Comparing methods with experiment: Poisson's ratio

Bi12SiO20 (I23). In the lab it is 0.28. Calculations give 0.288 with DFT-r2SCAN, 0.307 with PBE0 and 0.274 with DFT-PBEsol.

Be (P63/mmc). Measurements give 0.05 (hexagonal), 0.032 (polycrystal, 295 K) and 0.08 (I-70A commercial grade). Calculations give 0.053 with DFT-PBEsol, 0.053 with DFT (LDA) and 0.057 with DFT-PBE.

B2 RuAl (Pm-3m). Measurements give 0.28 (polycrystal, experimental column of Table 8). Calculations give 0.277 with DFT-PBEsol, 0.276 with DFT-PBE and 0.282 with DFT-HSE06.

rock-salt SrO (Fm-3m). Experiment gives 0.21, 0.235 (isotropic average of measured elastic constants) and 0.212 (rock salt, single crystal, 300 K, Hill average from single-crystal constants, ultrasonic pulse). Calculations give 0.245 with DFT (LDA), 0.232 with DFT-PBE and 0.239 with r2SCAN0.

zinc-blende BP. Experiment gives 0.19 and 0.15 (polycrystal, derived from nanoindentation modulus and X-ray bulk modulus). Calculations give 0.136 with DFT (LDA), 0.123 with PBE0 and 0.117 with DFT-r2SCAN.

KNO3 phase IV (Pnma). In the lab it is 0.32. Calculations give 0.26 with DFT-r2SCAN.

C15 NbCr2. In the lab it is 0.34 (experiment quoted from Chu et al. 1995) and 0.32 (experiment quoted from Thoma et al. 1997). Calculations give 0.394 with DFT (LDA), 0.378 with DFT-PBEsol and 0.373 with DFT-PBE.

alpha-spodumene (LiAlSi2O6). In the lab it is 0.26 (spodumene, isotropic Voigt-Reuss-Hill average from single-crystal elastic constants). Calculations give 0.268 with DFT (LDA), 0.261 with DFT-PBEsol and 0.257 with DFT-r2SCAN.

X2 phase Y2SiO5. Measurements give 0.31 (polycrystal, impulse excitation). Calculations give 0.24 with DFT-r2SCAN.

dhcp La (P63/mmc). Measurements give 0.28 (α, dhcp), 0.288 (A3 (hexagonal)) and 0.29 (polycrystal, 298 K). Calculations give 0.257 with DFT-HSE06, 0.272 with DFT-r2SCAN and 0.254 with PBE0.

sodium beta-alumina (NaAl11O17). Experiment gives 0.25 (beta alumina, ceramic, nominal composition). Calculations give 0.297 with RPBE, 0.304 with DFT-HSE06 and 0.305 with r2SCANh.

Ca(OH)2 (P-3m1). Measurements give 0.225 (portlandite, polycrystal average from single-crystal elastic constants, Brillouin spectroscopy), 0.305 and 0.23 (single crystal, Brillouin scattering). Calculations give 0.267 with DFT-PBEsol, 0.284 with DFT (LDA) and 0.228 with PBE0.